YGa3N4 (R3m) by PET-OMat-S (machine-learned potential) => heat of formation -0.63 eV/atom
ZnCdSSe (Cm), (001) in-plane biaxial strain of +0.5% by HISS => calculated band gap 2.56 eV [lab value: Cd0.5Zn0.5S0.5Se0.5 (wurtzite, P63mc): band gap 2.45 eV (film, 300 K, optical transmission)]